First-principles data

Compound; Symmetry; Method; Result; experiment
CoMoF6; R-3, #148; r²SCAN+U; ΔHf -2.59 eV per atom; -
RbGdTe2; R-3m, #166; PBE; "volumetric mass density 5.33 g cm⁻³; energy relative to competing phases -134 meV/atom; atomisation energy per atom 3.74 eV per atom"; -
Li3AlN2; I-42d, #122; r2SCAN; volume 8.8 Å3/atom; Li3AlN2 (Ia-3): volume = 8.87 Å³/atom (diffraction)
KNdPdO3; C2/m, #12; PBE; "volumetric mass density 5.78 g cm⁻³; energy relative to competing phases 14 meV/atom"; -
cubic Zr2C; Fd-3m; PBE; "volumetric mass density 6.18 g cm⁻³; energy relative to competing phases -30 meV/atom; atomisation energy per atom 7.41 eV per atom; DOS at EF 0.29 per eV per atom"; -
Na2VCl4; Cmmm; r²SCAN+U; volume 24.0 Å3/atom; -
K2PtAs2; Cmcm, #63; r²SCAN+rVV10; ΔHf -0.42 eV per atom; -
CaCdCr4Te8; F-43m; r2SCAN; ΔHf -0.61 eV per atom; -